DFT results

| crystal | space group | system | method | remark | result | measured |
|---|---|---|---|---|---|---|
| MgS | P63mc | -2.25% biaxial strain in the (11-20) plane | PET-MAD-S 1.6+D3(BJ) (machine-learned potential) | - | strain energy 5.701 meV atom⁻¹; average in-plane stress (σ$_{xx}$ + σ$_{yy}$)/2 (tensile > 0) -1.711 GPa | - |
| Sc3GaN | Pm-3m | - | MACE-MPA-0 (machine-learned potential) | - | volume per atom 17 Å^3/atom | - |
| zinc-blende GaAs | F-43m | +3% uniaxial strain along [110] | SevenNet-0 (machine-learned potential) | - | volume per atom 24 Å^3/atom | unstrained GaAs (F-43m): volume 22.59 Å³/atom (diffraction) |
| Ti$_2$SnPb$_3$O$_9$ | #8 | - | r²SCAN | without LO-TO splitting | maximum zone-center phonon frequency (no LO-TO splitting) 793 cm-1 | - |
| B2 TaRu | Pm-3m | - | r²SCAN | - | a 3.159 Å; mass per unit volume 14.86 g cm⁻³; mean nearest-neighbor separation 2.735 Å | a = 3.187 Å (diffraction); TaRu (L1_0, P4/mmm): density 14.83 g/cm³ |
| W$_2$Sn$_2$S$_7$Se | #6 | - | PBE+D3(BJ) | - | mass per unit volume 6.171 g cm⁻³; mean nearest-neighbor separation 2.410 Å; a 6.663 Å; unit cell dimension b 3.389 Å; unit-cell parameter c 10.83 Å; β (conventional cell) 90.85 deg | - |
| NiCrMnO$_4$ | #63 | - | r²SCAN | - | maximum spin magnetic moment on a single atom 4.480 Bohr magnetons | - |
| NbCrN$_2$ | #123 | +1.6% uniaxial strain along [001] | MACE-MPA-0 (machine-learned potential) | - | volume per atom 10 Å^3/atom | - |
| ordered Mg$_{0.5}$Zn$_{0.5}$O | #156 | +3.6% uniaxial strain along [0001] | GW (G₀W₀@PBE) | - | computed band gap E$_g$ 3.3 eV | Mg0.5Zn0.5O (alloy): band gap 4.5 eV (film) |
| FeB-type TiSi | - | +2.4% biaxial strain in the (001) plane | r²SCAN | doubtful | electronic DOS in a window of about ±0.2 eV centered on the Fermi energy 0.283 states/eV per atom | - |
| monoclinic CoGe | #12 | - | LDA | - | E$_{form}$ -0.3 eV per atom | - |
| InCu$_3$NiCo$_3$ | #187 | - | GGA-PBEsol | - | E$_{form}$ 0.2 eV per atom | - |
| GaAg$_6$Sb | #25 | -1.5% uniaxial strain along [100] | optB88-vdW | - | computed band gap E$_g$ 0.0 eV | - |
| SnGeSi$_4$ | #21 | - | PET-MAD-S 1.6 (machine-learned potential) | - | G$_{VRH}$ 44.01 GPa; VRH Young's modulus 110.3 GPa; maximum zone-centre phonon frequency ω$_{max}$ of the modelled cell 462.2 cm-1; relative energy E$_{rel}$ (reference: Imm2 ordering) 0.594 meV atom⁻¹; ν$_{VRH}$ 0.254; calculated Vickers hardness (empirical relation) 6.645 GPa | - |
| ordered MgS$_{0.5}$Te$_{0.5}$ | #160 | - | MACE-MPA-0 (machine-learned potential) | - | G$_{VRH}$ 15.64 GPa; VRH Young's modulus 42.19 GPa; elastic stiffness coefficient c$_{11}$ 71.86 GPa; elastic stiffness coefficient c$_{12}$ 34.79 GPa; elastic stiffness coefficient c$_{13}$ 32.37 GPa; elastic stiffness coefficient c$_{33}$ 74.67 GPa | - |
| BiCu$_3$P$_2$Cl$_2$ | #42 | - | PET-OMAD-S (machine-learned potential) | - | volume per atom 20 Å^3/atom | - |
| ordered GeSe$_{0.5}$Te$_{0.5}$ | #8 | +2% biaxial strain in the (010) plane, other dimensions held | LDA | doubtful | hole effective mass (harmonic mean over directions) 0.114 mₑ | - |
| KScTi2O6 | Pmm2 | - | GGA-PBEsol | - | hole effective mass (harmonic mean over directions) 2.210 mₑ | - |
| c-HfO$_2$ | - | - | GW (G₀W₀@PBE) | - | computed band gap E$_g$ 5.5 eV | HfO2 (monoclinic, P21/c): band gap 5.7 eV |
| CuPt-ordered InAlP2 | R3m | -3% biaxial strain in the (0001) plane | HSE06@PBE | - | computed minimum direct energy gap 2.122 eV | Al0.5In0.5P (alloy, F-43m): smallest direct gap 2.61 eV (film, 6e+17 carriers per cm³, p-type cladding layer in laser structure, photoreflectance) |
| Al$_8$YCs | #12 | - | PET-OMAD-S (machine-learned potential) | - | E$_{form}$ 0.0 eV per atom | - |
| ordered Zr$_{0.125}$Ti$_{0.875}$N | #10 | +1.2% uniaxial strain along [001] | GGA-PBEsol | - | distance from nitrogen to the furthest atom in its first coordination sphere 2.210 Å; ⟨ε$_⊥$⟩ -0.316 % | - |
| ThFe2 | Fd-3m | on the lattice of ThOs2 | PET-OMat-S (machine-learned potential) | - | longitudinal sound velocity v$_l$ (polycrystalline) 4.284 km/s; polycrystalline shear wave velocity 1.509 km/s; Debye temperature from elastic constants 190.5 K | - |
| GeSi5N8 | Pm | -2.4% biaxial strain in the (001) plane | GGA-PBE | - | distance from nitrogen to the furthest atom in its first coordination sphere 1.832 Å | - |